How well do first-principles methods describe LaMnGe (P4/nmm)?

Lattice constant c: calculated: PBEsol 7.422 Å; r2SCAN 7.251 Å | expt.: 7.425 Å
Lattice constant a: calculated: PBEsol 4.062 Å; r2SCAN 4.368 Å | expt.: 4.254 Å